Simulation summary

Task: estimate the r²SCAN+rVV10 result for Mg2MnF6 (P42/mnm) (remark: the magnetic order is undecided).
Answer: largest atomic moment 4.21 μB, magnetisation 0.57 T and lead of parallel spins over the best other order 0.0 meV per magnetic atom

As measured, WCoB (Pnma) has a density of 13.69 g/cm³.
Q: What does r²SCAN give for WCoB (Pnma)?
A: The density is 13.92 g/cm³, the energy above competing phases is -16 meV/atom, the cohesive energy is 6.67 eV/atom and the states at Fermi level is 0.20 per eV per atom.

Task: estimate the r²SCAN+U+rVV10 result for MgNiSiO4 (Pnma).
Answer: calculated band gap 4.40 eV

Q: What does r²SCAN+U give for neutral v_O in MgVO2 (R-3m)?
A: The change of the net moment by a vacancy is 0.00 μB.

Task: estimate the RPBE result for VCo2B4(112) surface (Immm).
Answer: adsorption energy of H by RPBE -0.36 eV, adsorption energy of OH by RPBE -0.42 eV and adsorption energy of H less that of OH by RPBE 0.06 eV

Task: estimate the r²SCAN result for ThMg16Al12 (I-43m).
Answer: bulk modulus 56 GPa

Task: estimate the GGA-PBEsol result for the (310) surface of A15 Nb3Os (Pm-3n).
Answer: work function 4.17 eV

Task: estimate the r²SCAN result for Mo3Si4(112) surface (I4/mmm).
Answer: work function 4.15 eV

Task: estimate the r²SCAN result for Cs2SnSb2S6 (P-3).
Answer: density 4.01 g/cm³, energy above competing phases -4 meV/atom and cohesive energy 3.27 eV/atom

Task: estimate the HSE result for Sr8Mn4SnGe7O4S24 (Cm).
Answer: calculated band gap 3.37 eV

Task: estimate the r²SCAN, against HSE06's band edges result for F_i in Si(CN2)2 (Pn-3m).
Answer: defect's deepest level, from the nearer band edge 2.50 eV and defect's acceptor level, above the valence-band top 2.50 eV

In experiments on Fe3Ga (Fm-3m), the ordered moment is 1.7 μB (for Fe).
Q: What does r²SCAN give for L12 Fe3Ga?
A: The largest atomic moment is 2.60 μB, the magnetisation is 1.75 T, the size of the spin polarisation at Fermi level is 48 % and the lead of parallel spins over the best other order is 155 meV per magnetic atom.

Measurements on ZrIr3 (Pm-3m) find a volume of 15.29 Å³/atom (diffraction).
Q: What does r²SCAN give for L12 ZrIr3 (Pm-3m)?
A: The volume is 15.5 Å³ per atom.

Q: What does HSEsol give for Ag8In8Te7Se8Br (C2)?
A: The magnetic moment is 0.00 μB per atom.

Task: estimate the r²SCAN+rVV10 result for a neutral Se vacancy in Cd4Te3Se (I-42m) (Se-rich).
Answer: formation energy 3.01 eV

Task: estimate the r²SCAN+U result for Mg2Mo3O8 (P63mc).
Answer: density 5.41 g/cm³ and energy above competing phases 68 meV/atom

Q: What does r²SCAN+U give for GeV3O9 (P4/ncc)?
A: The magnetic moment is 0.00 μB per atom.

Task: estimate the HSEsol result for CoTi7(CO3)16 (P-1).
Answer: calculated band gap 1.03 eV

Q: What does r²SCAN give for LiPd2Al(331) surface (Fm-3m)?
A: The work function is 3.95 eV.

Task: estimate the r²SCAN, for its lowest face result for tetragonal Heusler Rh2FeSn.
Answer: surface energy 1.47 J/m² and work function 4.61 eV

Experimentally, Cu2ZnSnS4 (I-4) has a formation enthalpy of -467.6 kJ/mol, or -0.6058 eV/atom.
Q: What does r²SCAN+rVV10 give for Cu2ZnSnS4 (Pc)?
A: The formation energy is -0.57 eV per atom.

Q: What does r²SCAN+U give for LiMnB2O5 (P21/c)?
A: The magnetic moment is 0.00 μB per atom.

Q: What does r²SCAN+U give for V3MoO6 (R-3)?
A: The magnetic moment is 0.60 μB per atom.

Task: estimate the r²SCAN+rVV10 result for wurtzite-stannite Li2CdGeS4(010) surface (atoms: as cut).
Answer: semilocal ionisation energy 5.74 eV and semilocal electron affinity 2.90 eV

Task: estimate the HSE06 with spin-orbit coupling result for Zn4TeSe3 (R3m).
Answer: calculated band gap 1.22 eV

Q: What does r²SCAN give for Zr3AuN (Cmcm)?
A: The magnetic moment is 0.00 μB per atom.

Task: estimate the r²SCAN result for Ag2In2TeS3 (C2).
Answer: bulk modulus 52 GPa

Q: What does r²SCAN+rVV10 give for neutral V_Se in LiSbSe2 (I41/amd)?
A: The change of the net moment by a vacancy is 0.00 μB.

Q: What does NEVPT2 give for MgO (Fm-3m)?
A: The energy of Ni²⁺'s ³T2 band is 1.144 eV, the energy of Ni²⁺'s ³T1(F) band is 1.95 eV and the energy of Ni²⁺'s ³T1(P) band is 3.49 eV.

Q: What does r²SCAN give for GaAl3N4 (Pm)?
A: The volume is 10.6 Å³ per atom.

Task: estimate the r²SCAN result for PrNiGe2(131) surface (Cmcm).
Answer: adsorption energy of H by r2SCAN -0.251 eV, adsorption energy of CO by r2SCAN -1.86 eV and adsorption energy of H less that of CO by r2SCAN 1.61 eV

As measured, BaTiO3 (perovskite, P4mm) has a band gap of 3.22 eV. As measured, BaTiO3 (tetragonal, P4mm) has a smallest direct gap of 3.05 eV (single crystal, 298 K, from k^2 extrapolation, optical absorption edge).
Task: estimate the HSE result for BaTiO3 (Amm2).
Answer: calculated least direct gap 4.19 eV and calculated band gap with spin-orbit coupling 3.74 eV